{"compound": "Fe5Co2Pt2Ni", "space_group": "P4/mmm", "method": "SevenNet-l3i5 (machine-learned potential)", "remark": "doubtful: it relaxed to a cell whose proportions differ from the given one's by over 8%", "bulk modulus [GPa]": 104}
{"compound": "SnTiO3", "space_group": "Imma, orthorhombic", "method": "PBE", "bulk modulus [GPa]": 154, "measured": "SnTiO3 (R-3): bulk modulus = 23 GPa (synchrotron powder diffraction in a diamond anvil cell to 19 GPa)"}
{"compound": "PtCo3GeS2", "space_group": "R-3m, rhombohedral", "method": "MACE-MPA-0 (machine-learned potential)", "bulk modulus [GPa]": 112}
{"compound": "In3PAs2", "space_group": "Imm2, orthorhombic", "method": "GFN1-xTB (tight binding)", "bulk modulus [GPa]": 57}
{"compound": "CdHg2Te3", "space_group": "Imm2, orthorhombic", "method": "PBEsol", "bulk modulus [GPa]": 42}
{"compound": "C15 LaAl2", "method": "LDA", "bulk modulus [GPa]": 73, "measured": "bulk modulus = 69 GPa"}
{"compound": "YBi2O4Cl", "space_group": "P4/mmm, tetragonal", "method": "PBE", "bulk modulus [GPa]": 67}
{"compound": "B1 ScN", "method": "PBEsol", "bulk modulus [GPa]": 215, "measured": "bulk modulus = 221 GPa (powder, synchrotron XRD in a diamond anvil cell to 53.9 GPa)"}
{"compound": "TaNiSi", "space_group": "F-43m, cubic", "method": "PBEsol", "bulk modulus [GPa]": 203}
{"compound": "β-MoSi2", "method": "PET-OMAD-S (machine-learned potential)", "bulk modulus [GPa]": 202, "measured": "MoSi2 (tetragonal, I4/mmm): bulk modulus = 193.5 GPa (sample density 6.041 g/cm3, about 97% dense)"}
{"compound": "BaSrHfSnO6", "space_group": "P4/nmm", "method": "r²SCAN", "bulk modulus [GPa]": 168}
{"compound": "ScGa", "space_group": "Pm-3m, cubic", "method": "RPBE", "bulk modulus [GPa]": 70}